{"formula": "GaAlSTeSe", "sg": "P1", "case": "ordered P1 structure with 36% unlike-atom pairs", "xc": "M06", "theoretical bandgap [eV]": 3.55}
{"formula": "Pt7Pd", "sg": "Fm-3m", "xc": "HSEsol", "theoretical bandgap [eV]": 0.00}
{"formula": "skutterudite LaOs4As12", "xc": "r2SCAN meta-GGA", "a-axis length [Å]": 8.578, "ρ [g/cm³]": 9.464, "⟨dNN⟩ [Å]": 2.508, "minimum first-shell coordination distance d_min of La [Å]": 3.255, "longest center-to-vertex distance in the La coordination polyhedron [Å]": 3.255, "expt.": "a = 8.544 Å"}
{"formula": "MnCo2Pt8", "sg": "C2/m", "case": "under biaxial strain of -3% in the (100) plane", "xc": "rMS-RPBEl", "net magnetization [Bohr magnetons per atom]": 0.86}
{"formula": "CrAuSe4", "sg": "P2/m", "case": "spins up-up-down", "xc": "DFT (PBEsol)", "net magnetization [Bohr magnetons per atom]": 0.16}
{"formula": "W2Ru3Ni", "sg": "Cm", "case": "under biaxial strain of +2.4% in the (100) plane", "xc": "r2SCAN meta-GGA", "longest center-to-vertex distance in the Ni coordination polyhedron [Å]": 2.824, "out-of-plane strain normal to (100) [%]": -2.070}
{"formula": "Ge3SeTe2", "sg": "Pmmn", "xc": "HLE17", "theoretical bandgap [eV]": 0.85}
{"formula": "Cd2Zn3Ga3", "sg": "R32", "case": "+3% biaxial strain in the (0001) plane", "xc": "HSE06 hybrid DFT", "theoretical bandgap [eV]": 0.00}